First-principles data

In experiments on ZrAl3 (I4/mmm), the Poisson's ratio is 0.19 (single crystal) and the Debye temperature is 577 K (single crystal, 295 K, from elastic constants, ultrasonic velocities). According to DFT-PBE, cubic ZrAl3 has a Poisson's ratio (Hill average) of 0.238, a longitudinal speed of sound in a polycrystal of 6.804 km/s, a transverse speed of sound in a polycrystal of 3.990 km/s and an elastic Debye temperature of 509.4 K.

At the DFT-PBEsol level, rock-salt BaSe (at 4 GPa) shows a Poisson's ratio (Hill average) of 0.304, a longitudinal speed of sound in a polycrystal of 4.097 km/s, a transverse speed of sound in a polycrystal of 2.173 km/s and an elastic Debye temperature of 226.7 K.